Simulation summary

HgI4 [C2/c]; r2SCAN+rVV10; formation energy from the elements -0.13 eV/atom
CaRh2 [Fd-3m]; DFT-r2SCAN; r2SCAN resistivity of a square wire of width 8 nm at 300 K 91.4 uOhm cm
Ni₂La₂I [#40]; DFT-r2SCAN; r2SCAN resistivity of a square wire of width 8 nm at 300 K 112.0 uOhm cm
K3VO4 [Pmn21]; DFT-HSE06; calculated lowest direct bandgap 5.40 eV
CaTaN2 [P63/mmc]; DFT-r2SCAN; formation energy from the elements -1.41 eV/atom; vs measured: CaTaN2 (R-3m): formation enthalpy -643.7 kJ/mol, or -1.668 eV/atom (powder, high-temperature oxide melt drop solution calorimetry)
LiNa₂Br₃ [#164]; r2SCAN, fully quasi-harmonic; mean linear thermal expansion coefficient at 300 K within the full quasi-harmonic approximation (r2SCAN) 72.6 10⁻⁶/K
Sn₃AgP₄ [#221]; DFT-PBEsol; cell volume per atom 19.8 Å³/atom
antiperovskite Ca₃SbN; DFT-HSE06; cell volume per atom 22.8 Å³/atom; vs measured: volume 22.87 Å³/atom (diffraction)